Relaxed structures from a DFT study of interstitial Pt in MgAl2O4 (Fd-3m)

They can include metastable forms and reference structures, such as a clean host or a free molecule. Learned potentials proposed many of the starting structures, and made any amorphous part.

A periodic cell (Al24Mg12O48Pt), relaxed in DD-RSH-CAM with forces of up to 0.43 eV/Å left:
85
Lattice="-8.0847 -4.0424 4.0424 -4.0424 4.0424 8.0847 -4.0424 8.0847 -4.0424" pbc="T T T"
Al -4.061 6.057 -2.072
O -5.962 6.16 -1.946
O -4.138 6.16 -0.185
O -5.872 7.916 -0.157
Al -2.03 1.96 -0.101
O -9.975 3.951 -0.069
Al -8.076 4.065 0.025
Al -6.059 6.058 -0.046
O -3.952 1.913 0.05
O -6.179 4.184 0.144
O -7.977 5.953 0.146
Mg -11.173 5.078 0.965
Mg -7.064 1.03 1.066
O -2.052 1.838 1.71
Mg -6.181 8.379 1.734
O -3.91 0.131 1.842
Al -2.018 -0.013 1.941
O -10.231 1.878 1.864
Al -3.984 2.051 1.909
O -6.203 6.111 1.926
Al -6.038 4.052 2.045
O -4.232 4.119 2.041
O -7.938 4.176 1.959
Al -8.149 6.046 2.035
O -8.253 -0.107 2.102
O -12.23 3.902 2.072
O -10.067 6.15 2.148
O -5.898 2.125 2.209
O -8.294 7.903 2.201
Mg -9.158 3.048 2.999
Mg -5.019 -0.867 3.134
Mg -4.929 6.92 3.175
O -3.489 2.498 3.538
O -8.255 -1.922 3.881
O -10.065 -0.137 3.864
O -8.258 6.157 3.941
O -10.076 7.951 3.943
O -5.903 3.884 3.974
Al -12.12 4.031 3.961
Al -3.953 4.108 4.046
Al -10.17 6.056 4.044
O -6.19 8.191 4.005
Al -8.228 -0.035 4.062
Al -6.264 1.979 4.097
Al -8.164 8.076 4.051
O -7.987 9.971 4.134
O -6.42 0.038 4.193
O -8.108 1.906 4.151
O -10.274 4.144 4.169
O -12.053 5.936 4.167
Pt -4.063 1.237 4.805
Mg -11.108 1.046 4.994
Mg -7.113 5.016 5.044
Mg -11.18 9.125 5.028
O -7.983 8.177 5.898
O -8.175 0.068 5.987
O -6.424 1.865 6.023
O -12.156 4.146 5.968
O -3.876 4.183 5.971
O -10.262 5.936 5.96
Al -6.083 8.064 6.022
Al -6.287 -0.041 6.097
Al -8.234 1.994 6.096
Al -10.149 4.045 6.082
Al -12.104 6.128 6.094
O -5.964 6.173 6.097
Al -14.114 8.137 6.104
O -10.082 2.172 6.205
O -8.277 3.935 6.153
O -12.201 8.006 6.229
O -13.937 6.213 6.25
Mg -5.046 2.94 6.935
Mg -9.125 7.099 7.057
Mg -9.361 -1.122 7.166
O -8.242 2.187 7.983
O -10.032 3.963 7.979
Al -8.087 4.045 8.042
O -12.202 6.213 8.03
O -6.196 4.101 8.075
Al -14.139 6.106 8.095
Al -10.066 2.08 8.186
O -10.09 0.264 8.301
O -11.938 1.894 8.29
Al -12.088 2.031 10.146
O -10.19 1.994 10.093

A periodic cell (Al24Mg12O48Pt, charge -1, net moment 1 μB), relaxed in DD-RSH-CAM with forces of up to 0.11 eV/Å left:
85
Lattice="-8.0847 -4.0424 4.0424 -4.0424 4.0424 8.0847 -4.0424 8.0847 -4.0424" pbc="T T T"
Al -4.133 6.156 -2.102
O -5.981 6.169 -1.861
Al -6.151 8.076 -1.916
O -10.024 3.968 -0.206
Al -8.103 4.052 -0.058
O -4.156 6.193 -0.099
O -5.962 7.957 -0.051
Al -6.092 6.025 -0.028
O -3.954 1.871 0.14
Al -2.066 1.926 0.116
O -6.2 4.129 0.064
O -8.018 5.934 0.064
Mg -7.155 1.037 0.97
Mg -7.11 9.133 1.032
Mg -11.071 5.001 1.085
O -10.356 2.095 1.843
O -6.242 5.893 1.811
O -8.006 4.147 1.852
O -4.023 0.117 1.985
O -2.179 1.88 1.969
Al -4.12 1.989 2.028
O -4.211 3.831 2.04
Al -6.1 4.004 1.98
Al -8.117 6.063 1.976
O -8.282 7.959 2.026
O -6.006 2.126 2.122
O -9.997 6.183 2.127
O -12.302 3.969 2.159
Al -10.203 0.382 2.349
O -8.346 0.62 2.441
Mg -5.117 7.143 2.619
Mg -5.147 -1.022 3.043
Mg -9.022 2.984 3.008
O -6.333 8.405 3.609
O -4.184 2.137 3.907
O -5.949 3.941 3.878
Al -4.042 4.04 3.923
O -8.179 6.211 3.892
O -9.973 7.994 3.909
Al -8.084 8.142 3.945
Al -12.078 4.068 4.004
Al -10.066 6.082 4.016
O -8.141 -1.854 4.064
O -10.083 -0.15 4.061
Al -8.093 0.101 4.138
Al -6.081 2.061 4.05
O -10.166 4.181 4.097
O -11.964 5.98 4.098
O -8.074 10.097 4.104
O -6.219 0.155 4.164
O -7.935 2.05 4.298
Mg -11.095 9.142 5.004
Mg -7 5.101 5.05
Mg -11.186 1.075 5.216
O -3.821 4.029 5.847
O -11.94 4.223 5.851
O -10.179 5.99 5.915
O -7.953 8.286 5.933
O -7.966 0.157 5.984
O -6.164 1.935 5.979
Al -10.051 4.082 6.025
Al -12.09 6.104 5.999
O -13.971 6.26 6.018
Al -6.075 0.032 6.052
Al -8.057 2.105 6.099
O -9.911 2.204 6.103
O -12.205 8.011 6.112
O -8.183 3.998 6.218
O -5.83 5.375 6.551
Mg -9.076 -1.021 7.041
Mg -5.189 3.211 7.032
Mg -9.056 7.087 7.063
O -11.923 1.792 7.609
Al -14.211 6.132 7.937
O -12.276 6.229 7.889
Al -10.153 2.049 7.995
O -8.234 2.156 7.981
O -10.014 3.95 7.957
O -10.18 0.133 8.1
Al -8.123 4.037 8.127
O -6.269 4.015 8.428
Pt -13.053 3.115 8.993
Al -10.034 -0.005 9.964
O -10.274 1.872 9.959
Al -12.104 1.675 10.424

A periodic cell (Al24Mg12O48Pt, charge -2), relaxed in HSE06 with forces of up to 0.23 eV/Å left:
85
Lattice="-8.0847 -4.0424 4.0424 -4.0424 4.0424 8.0847 -4.0424 8.0847 -4.0424" pbc="T T T"
Al -4.087 5.997 -1.966
Al -6.105 8.021 -1.994
O -6.003 6.134 -1.873
O -9.77 4.936 -0.688
O -4.157 6.218 -0.102
O -5.963 7.983 -0.106
Al -2.023 1.935 0.037
O -3.932 1.853 0.117
Al -5.996 6.063 0.088
O -5.908 4.243 0.238
O -7.808 6.018 0.282
Al -8.456 4.234 0.35
Mg -11.078 4.999 0.951
Mg -7.03 9.105 1.044
O -9.935 3.504 1.075
Mg -6.508 0.325 1.593
O -4.025 0.045 1.908
O -2.154 1.837 1.942
Al -4.021 1.993 2.046
Al -5.98 4.087 2.048
O -6.04 6.054 2.02
O -12.324 3.899 2.089
O -7.804 4.297 2.135
O -9.939 6.205 2.066
Al -7.923 6.162 2.123
O -8.31 -0.159 2.202
O -10.366 1.588 2.215
O -5.897 2.105 2.174
O -4.085 3.893 2.173
O -8.163 8.03 2.159
Mg -9.125 2.972 2.832
Mg -5.043 -1.314 3.112
O -8.227 -1.964 3.947
Al -12.11 4.035 3.945
Al -10.088 6.042 3.927
O -8.189 6.22 3.942
O -10.002 7.986 3.855
O -10.045 -0.251 4.04
Al -6.046 2.018 4.043
O -4.115 2.117 3.966
O -5.894 3.903 3.967
O -10.184 4.132 4.041
Al -4.033 4.054 4.036
O -12.014 5.899 3.999
Al -8.145 -0.039 4.055
O -6.172 0.079 4.066
O -7.972 1.887 4.115
Al -8.133 8.087 4.094
O -6.25 8.126 4.236
O -7.984 9.976 4.224
Mg -11.169 0.99 4.997
Mg -7.079 5.04 4.975
Mg -11.09 9.12 4.968
O -12.253 7.875 5.738
O -11.993 4.161 5.817
O -10.155 5.937 5.773
O -7.96 0.108 5.922
O -6.149 1.896 5.926
Al -10.087 4.065 5.927
O -3.866 4.187 5.943
Al -12.103 6.086 5.895
Al -14.053 8.043 5.939
Al -6.032 -0.013 6.017
Al -8.087 2.025 5.995
O -8.12 8.087 5.97
O -10.007 2.13 6.083
O -8.164 3.91 6.091
O -5.983 6.074 6.198
Al -6.173 7.929 6.153
O -14.083 6.223 6.278
Mg -9.103 -0.991 7.043
Mg -4.992 3.02 7.059
Mg -13.049 3.219 7.128
Mg -9.225 6.99 7.121
O -9.975 3.996 7.803
O -8.213 2.139 7.892
Al -10.158 2.078 7.954
Al -8.084 4.021 8.015
O -10.24 0.171 8.139
O -12.078 1.901 8.134
O -6.196 4.078 8.196
Pt -11.67 6.061 8.218
Al -14.128 5.954 8.331
O -10.339 2.403 9.725
Al -12.138 2.019 10.087

A periodic cell (Al24Mg12O48Pt, charge -2), relaxed in DD-RSH-CAM with forces of up to 0.15 eV/Å left:
85
Lattice="-8.0847 -4.0424 4.0424 -4.0424 4.0424 8.0847 -4.0424 8.0847 -4.0424" pbc="T T T"
Al -4.092 5.994 -1.96
Al -6.101 8.021 -1.994
O -5.999 6.138 -1.875
O -9.763 4.923 -0.695
O -4.162 6.216 -0.101
O -5.962 7.973 -0.108
Al -2.022 1.941 0.039
O -3.925 1.853 0.118
Al -5.999 6.055 0.089
O -5.891 4.247 0.248
O -7.813 6.002 0.286
Al -8.475 4.231 0.363
Mg -11.08 5.001 0.949
Mg -7.041 9.101 1.039
O -9.944 3.506 1.073
Mg -6.5 0.325 1.589
O -4.022 0.051 1.901
O -2.156 1.836 1.941
Al -4.018 1.991 2.047
Al -5.981 4.085 2.045
O -6.052 6.049 2.015
Al -10.074 8.07 1.98
O -12.328 3.892 2.104
O -7.809 4.296 2.118
O -9.936 6.206 2.076
Al -7.923 6.157 2.124
O -8.302 -0.164 2.217
O -10.375 1.591 2.205
O -5.882 2.097 2.187
O -4.091 3.891 2.178
O -8.166 8.019 2.163
Mg -9.143 2.981 2.83
Mg -5.054 -1.327 3.116
Mg -4.977 7.247 3.076
O -8.232 -1.961 3.948
Al -10.084 6.038 3.932
O -8.186 6.216 3.936
O -9.994 7.978 3.852
O -10.038 -0.249 4.034
Al -6.045 2.016 4.043
O -4.116 2.127 3.965
O -5.893 3.903 3.958
Al -12.114 4.031 3.952
O -10.192 4.137 4.05
Al -4.035 4.061 4.033
O -12.01 5.892 4.008
Al -8.14 -0.038 4.061
O -6.175 0.077 4.074
O -7.967 1.882 4.126
Al -8.129 8.078 4.096
O -6.253 8.136 4.239
O -7.982 9.969 4.23
Mg -11.163 0.99 5.006
Mg -7.073 5.04 4.984
Mg -11.092 9.113 4.959
O -12.266 7.867 5.705
O -11.991 4.164 5.816
O -10.158 5.933 5.772
O -7.955 0.108 5.923
O -6.145 1.89 5.921
Al -10.087 4.067 5.933
O -3.865 4.202 5.936
Al -12.102 6.091 5.884
Al -14.053 8.038 5.929
Al -8.084 2.026 5.994
O -8.111 8.089 5.962
O -10 2.138 6.091
O -8.165 3.909 6.094
O -5.978 6.091 6.201
Al -6.162 7.938 6.154
O -14.09 6.232 6.267
Mg -9.101 -0.992 7.047
Mg -4.992 3.022 7.06
Mg -9.212 7.001 7.119
O -9.958 3.986 7.805
O -8.207 2.146 7.884
Al -10.153 2.088 7.956
Al -8.077 4.023 8.016
O -10.247 0.183 8.142
O -12.074 1.905 8.132
O -6.194 4.087 8.197
Pt -11.691 6.069 8.2
Al -14.147 5.958 8.333
O -10.343 2.409 9.724
Al -12.137 2.027 10.087

A periodic cell (Al24Mg12O48Pt, charge +1, net moment 1 μB), relaxed in DD-RSH-CAM with forces of up to 0.11 eV/Å left:
85
Lattice="-8.0847 -4.0424 4.0424 -4.0424 4.0424 8.0847 -4.0424 8.0847 -4.0424" pbc="T T T"
Al -4.068 6.065 -2.061
O -5.972 6.18 -1.934
O -4.159 6.175 -0.175
Al -2.024 1.992 -0.074
O -9.992 3.938 -0.085
O -5.915 7.948 -0.137
O -3.952 1.923 0.045
Al -8.092 4.06 0.014
Al -6.073 6.063 -0.047
O -6.193 4.186 0.132
O -7.989 5.957 0.147
Mg -7.07 1.027 1.035
Mg -11.164 5.063 0.978
O -2.083 1.888 1.755
Mg -6.159 8.331 1.775
O -3.93 0.151 1.866
O -10.236 1.881 1.868
Al -4.002 2.083 1.889
O -7.95 4.168 1.949
O -6.199 6.1 1.925
Al -2.037 0.014 1.969
Al -6.043 4.074 2.019
O -4.219 4.096 2.033
Al -8.147 6.02 2.045
O -8.226 -0.107 2.114
O -12.251 3.917 2.09
O -5.932 2.148 2.181
O -10.061 6.155 2.151
O -8.253 7.873 2.234
Mg -9.173 3.054 2.997
Mg -5.034 -0.941 3.069
Mg -4.924 6.911 3.19
O -3.67 2.454 3.579
O -8.223 -1.906 3.897
O -10.038 -0.123 3.875
O -10.064 7.952 3.944
Al -8.188 -0.023 4.045
Al -6.309 2.055 4.017
O -5.921 3.903 3.953
Al -12.128 4.034 3.975
Al -3.963 4.117 4.026
O -8.261 6.148 3.954
O -6.186 8.185 4.015
O -8.103 1.914 4.148
Al -10.161 6.047 4.061
Al -8.151 8.065 4.083
O -7.992 9.968 4.139
O -6.313 0.097 4.18
O -10.275 4.141 4.178
O -12.045 5.935 4.17
Pt -4.1 1.168 4.865
Mg -11.104 1.058 4.99
Mg -11.164 9.118 5.046
Mg -7.104 5.035 5.058
O -7.975 8.18 5.919
O -8.11 0.094 5.969
O -6.314 1.882 5.962
O -12.164 4.141 5.969
O -3.896 4.153 5.955
O -10.262 5.927 5.969
Al -6.071 8.074 6.038
Al -6.27 -0.057 6.119
Al -8.189 2.017 6.089
Al -10.138 4.039 6.082
Al -12.113 6.117 6.09
O -5.945 6.179 6.116
Al -14.13 8.103 6.083
O -10.052 2.162 6.204
O -8.251 3.929 6.157
O -13.98 6.185 6.221
O -12.222 7.993 6.213
Mg -5.061 2.998 7.019
Mg -9.257 -1.087 7.13
Mg -9.131 7.1 7.056
O -8.213 2.172 7.973
O -10.019 3.948 7.977
O -12.222 6.205 8.01
Al -8.09 4.053 8.055
O -6.199 4.136 8.12
Al -14.148 6.098 8.094
Al -10.056 2.056 8.157
O -10.12 0.222 8.256
O -11.931 1.885 8.289
O -10.197 1.946 10.063
Al -12.093 2.018 10.147

A periodic cell (Al24Mg12O48Pt, charge +3, atomic moments summing to 1 μB), relaxed in r2SCAN with forces of up to 0.15 eV/Å left:
85
Lattice="-8.0847 -4.0424 4.0424 -4.0424 4.0424 8.0847 -4.0424 8.0847 -4.0424" pbc="T T T"
Al -4.02 6.029 -2.06
O -5.886 6.197 -1.885
Al -1.987 2.019 -0.06
O -9.991 3.894 -0.112
O -4.135 6.149 -0.106
O -5.901 8.142 -0.139
Al -8.067 3.999 0.036
O -7.943 5.962 -0.041
Al -6.003 6.036 0.001
O -3.936 1.903 0.064
O -6.16 4.136 0.102
Mg -7.034 0.999 0.985
Mg -11.134 5.046 0.99
Mg -7.151 8.972 1.15
O -3.902 -0.079 1.831
O -2.153 1.856 1.813
Al -1.952 -0.019 1.929
O -10.21 1.879 1.873
Al -4.035 2.026 1.931
O -7.953 4.158 1.887
O -6.186 5.975 1.868
Al -6.033 4.038 1.982
Al -8.085 6.035 2.003
O -8.156 -0.136 2.068
O -5.895 2.102 2.118
O -12.2 3.91 2.118
O -4.128 3.931 2.112
O -9.975 6.136 2.069
O -8.253 7.911 2.151
Mg -9.112 3.026 2.96
Mg -5.025 7.054 2.999
Mg -5.169 -0.915 3.085
O -10.069 7.915 3.842
O -8.153 -1.921 3.865
O -9.981 -0.133 3.863
O -3.956 2.123 3.881
O -5.927 3.916 3.893
O -8.187 6.163 3.916
Al -8.11 -0.002 3.971
Al -6.077 2.039 3.997
Al -12.075 3.948 4.015
Al -4.079 4.047 4
Al -10.03 5.994 3.997
Al -8.069 8.072 4.043
O -6.192 0.174 4.126
O -7.972 1.933 4.061
O -10.214 4.143 4.109
O -6.161 8.178 4.088
O -7.962 9.967 4.095
O -11.985 6.03 4.15
Mg -11.057 0.965 5.027
Mg -7.052 5.044 5.019
O -7.944 0.159 5.841
Mg -11.71 9.829 5.791
O -6.139 1.926 5.877
Al -8.066 2.054 5.92
O -11.997 4.142 5.909
O -3.888 4.142 5.891
O -10.193 5.926 5.92
O -7.965 8.178 5.905
Al -6.057 -0.014 5.973
Al -10.081 4.033 6.023
Al -6.049 8.06 6.012
O -9.973 2.138 6.128
O -8.17 3.916 6.134
Al -12.067 6.007 6.122
O -13.997 6.171 6.052
O -5.923 6.154 6.115
Al -14.174 8.07 6.127
O -12.227 7.957 6.221
Mg -5.043 3.012 7.034
Mg -9.098 7.09 7.019
Mg -9.854 -1.824 7.655
O -8.172 2.034 7.903
O -9.947 3.917 7.94
Pt -8.019 -0.015 7.988
Al -10.131 2.065 8.008
Al -8.048 4.099 7.998
O -12.235 6.143 7.968
O -6.156 4.14 8.124
Al -14.147 6.032 8.079
O -10.075 0.095 8.177
O -11.968 1.879 8.157
O -10.075 1.884 9.941
Al -12.119 2.014 10.07

A periodic cell (Al24Mg12O48Pt, charge +3, atomic moments summing to 1 μB), relaxed in r2SCAN:
85
Lattice="-8.0847 -4.0424 4.0424 -4.0424 4.0424 8.0847 -4.0424 8.0847 -4.0424" pbc="T T T"
Al -4.067 6.059 -2.001
O -5.958 6.186 -1.959
O -4.147 6.209 -0.164
O -5.923 7.987 -0.217
O -10.083 3.948 -0.132
Al -6.076 6.074 -0.076
Al -2.151 2.045 -0.021
Al -8.073 4.083 -0.022
O -4.029 1.931 0.08
O -6.17 4.206 0.118
O -8.001 5.976 0.1
Mg -7.091 1.021 1.008
Mg -10.99 5.205 1.071
Mg -6.292 8.378 1.583
O -4.025 0.125 1.89
O -10.252 1.91 1.861
O -2.225 1.929 1.89
O -12.253 3.937 1.916
O -7.988 4.182 1.891
O -6.201 6.157 1.865
Al -2.146 0.031 2.004
Al -4.108 2.009 1.979
Al -6.09 4.043 2.004
Al -8.094 6.04 2.006
O -8.235 -0.102 2.125
O -5.997 2.146 2.127
O -4.196 3.94 2.119
O -8.223 8.082 2.111
O -9.942 6.25 2.156
Mg -5.092 -0.976 3.043
Mg -9.136 3.05 3
Mg -4.945 6.976 3.141
O -8.268 -2.075 3.901
O -10.041 -0.128 3.903
O -6.012 3.979 3.886
Al -12.118 4.072 3.946
O -8.187 6.193 3.906
O -10.007 7.993 3.919
Al -8.166 0.017 4.042
Al -6.217 2.034 3.989
O -4.286 2.168 3.988
Al -4.087 4.067 3.977
Al -10.112 6.084 4.043
O -6.183 8.217 4.028
O -7.959 10.007 4.013
O -6.282 0.079 4.141
O -8.082 1.909 4.13
O -10.261 4.17 4.113
O -12.016 5.969 4.101
Al -8.127 8.041 4.073
Mg -11.154 1.003 5.017
Mg -11.129 9.155 4.983
Mg -7.112 5.023 5.074
O -8.08 0.079 5.938
O -6.312 1.877 5.89
O -12.178 4.18 5.908
O -10.241 5.947 5.932
O -7.994 8.224 5.909
Pt -4.14 2.026 5.995
Al -10.16 4.035 6.042
O -3.944 4.05 5.95
Al -12.081 6.12 6.027
Al -6.09 8.081 6.043
Al -6.208 0.003 6.058
Al -8.19 2.036 6.056
O -8.285 3.93 6.146
O -5.987 6.191 6.136
O -10.1 2.138 6.164
O -13.979 6.201 6.171
O -12.219 8.019 6.162
Mg -9.147 7.103 7.044
Mg -9.192 -1.041 7.081
Mg -4.504 3.823 7.852
O -10.093 3.922 7.946
O -8.275 2.136 7.953
Al -8.165 4.044 8.047
O -12.217 6.227 7.966
Al -10.132 2.019 8.082
Al -14.064 6.083 8.107
O -10.259 0.108 8.2
O -6.301 4.185 8.187
O -12.023 1.852 8.271
O -10.267 1.907 10.021
Al -10.037 0.056 10.063
Al -12.158 2.088 10.106

A periodic cell (Al24Mg12O48Pt, charge -1, atomic moments summing to 0.8 μB), relaxed in r2SCAN:
85
Lattice="-8.0847 -4.0424 4.0424 -4.0424 4.0424 8.0847 -4.0424 8.0847 -4.0424" pbc="T T T"
Al -4.015 6.047 -2.062
Al -6.019 8.042 -2.089
Al -2.009 4.015 -2.006
O -5.917 6.131 -1.958
O -4.096 6.148 -0.163
O -5.86 7.906 -0.199
O -9.938 3.943 -0.067
Al -2.062 1.934 -0.039
Al -8.026 4.032 0.019
Al -6.003 6.024 -0.044
O -3.944 1.886 0.145
O -6.108 4.11 0.066
O -7.897 5.901 0.15
Mg -11.087 5.113 0.942
Mg -7.09 1.025 1.107
Mg -6.667 9.021 1.075
O -2.052 1.838 1.819
O -6.01 5.871 1.841
O -3.912 0.085 1.923
O -10.206 1.905 1.92
Al -5.913 4.045 1.938
O -7.872 4.103 1.946
Al -3.952 1.987 2.067
O -12.17 3.912 2.073
O -4.046 3.906 2.091
Al -7.935 5.991 2.088
Al -10.439 7.703 2.139
O -8.2 -0.145 2.181
O -5.911 2.16 2.173
O -9.915 5.974 2.278
O -7.637 7.767 2.294
Mg -9.169 3.091 2.989
Mg -4.999 -1.014 3.121
Mg -5.081 7.037 3.067
O -3.543 2.248 3.846
O -5.844 4.067 3.816
O -8.337 -2.052 3.897
O -10.042 -0.159 3.929
O -9.966 7.891 3.931
Al -6.391 2.364 4.001
Al -12.092 4.021 3.991
Al -3.923 4.049 4.039
O -8.131 6.064 4.044
Al -8.19 -0.099 4.063
O -8.128 1.848 4.1
O -12.023 5.947 4.146
Al -10.018 5.969 4.144
Al -7.987 8.025 4.05
O -7.939 9.958 4.133
O -10.241 4.108 4.225
O -6.061 8.211 4.24
O -6.486 -0.641 4.309
Pt -4.969 0.916 4.961
Mg -11.087 1.025 5.033
Mg -11.107 9.084 5.01
Mg -7.022 4.861 5.187
O -6.55 2.712 5.83
O -7.955 8.173 5.939
O -8.122 0.15 6.049
O -3.883 4.145 5.953
O -12.096 4.171 5.961
O -10.266 5.963 5.993
Al -8.212 2.109 6.102
Al -12.107 6.107 6.088
Al -14.107 8.133 6.107
O -10.072 2.159 6.225
Al -10.226 4.051 6.157
O -13.952 6.242 6.241
O -5.982 6.152 6.152
O -12.187 8.007 6.197
O -8.429 4.073 6.257
Mg -5.039 2.959 6.99
Mg -9.043 7.023 7.05
Mg -9.267 -1.078 7.146
O -8.219 2.164 7.996
O -12.188 6.188 8.018
O -10.073 3.935 8.069
Al -8.125 4.044 8.116
Al -14.104 6.067 8.118
O -11.996 1.915 8.225
Al -10.111 2.061 8.167
O -6.208 4.074 8.163
O -10.115 0.217 8.257
O -10.201 1.934 10.06
Al -12.135 1.989 10.125

A periodic cell (Al24Mg12O48Pt, charge -1, atomic moments summing to 0.8 μB), relaxed in r2SCAN with forces of up to 0.16 eV/Å left:
85
Lattice="-8.0847 -4.0424 4.0424 -4.0424 4.0424 8.0847 -4.0424 8.0847 -4.0424" pbc="T T T"
Al -3.98 6.049 -1.99
Al -5.964 8.054 -2.048
O -5.869 6.169 -1.895
O -10.141 3.862 -0.214
O -3.991 6.298 -0.135
O -5.875 8.011 -0.12
Al -1.984 1.96 0.014
Al -8.431 4.399 -0.028
O -7.914 6.129 0.047
Al -5.967 6.177 -0.006
O -3.875 1.833 0.138
O -5.464 4.47 0.227
Pt -6.984 2.938 0.904
Mg -7.051 9.015 1.029
Mg -10.975 5.05 1.106
O -8.748 4.529 1.795
O -3.773 -0.015 1.875
O -10.188 1.845 1.903
O -2.082 1.86 1.921
O -6.219 6.105 1.993
Al -3.98 1.893 2.053
O -12.175 3.947 2.108
Al -5.707 4.384 2.106
Al -8.178 6.192 2.067
O -8.232 -0.233 2.201
O -3.984 3.862 2.239
O -8.238 8.03 2.192
O -5.757 1.503 2.275
O -10.162 6.365 2.251
Mg -9.038 3.029 2.949
Mg -5.098 -0.841 2.976
Mg -4.978 7.207 3.105
O -5.897 3.91 3.897
O -8.164 -1.984 3.983
O -9.992 -0.178 3.953
Al -6.044 1.935 4.029
O -4.1 2.084 3.998
Al -12.031 4.073 4.015
O -8.227 6.187 3.964
O -10.002 8.035 4.039
Al -8.09 -0.054 4.094
O -7.955 1.89 4.128
Al -3.975 3.961 4.093
O -10.139 4.183 4.148
Al -10.114 6.094 4.092
Al -8.123 8.074 4.126
O -12.008 5.967 4.204
O -6.268 8.083 4.201
O -7.962 9.96 4.186
O -6.209 0.032 4.279
Mg -11.132 0.975 4.993
Mg -7.065 5.033 5.021
Mg -11.128 9.122 5.147
O -11.959 4.078 5.878
O -3.926 4.111 5.939
O -8.034 0.151 5.986
O -6.18 1.934 5.951
Al -8.095 2.017 6.03
Al -10.075 4.009 6.029
O -10.207 5.939 5.98
Al -14.166 8.006 6.025
O -7.969 8.16 6.015
O -9.985 2.088 6.14
O -8.162 3.905 6.149
Al -12.115 5.992 6.103
O -14.048 6.121 6.146
Al -6.081 8.015 6.092
Al -6.124 0.068 6.154
O -5.948 6.091 6.193
O -12.282 7.97 6.227
Mg -9.069 -1.047 7.078
Mg -5.003 2.98 7.083
Mg -9.083 7.019 7.154
O -9.916 3.825 7.924
O -12.371 5.584 7.874
O -8.157 2.078 7.955
Al -10.065 1.96 8.053
Al -8.015 3.981 8.065
Al -14.159 5.948 8.08
O -10.174 0.073 8.213
O -11.994 1.886 8.195
O -6.107 4.106 8.171
Mg -11.088 4.653 9.122
O -10.201 1.902 10.005
Al -12.124 1.948 10.153
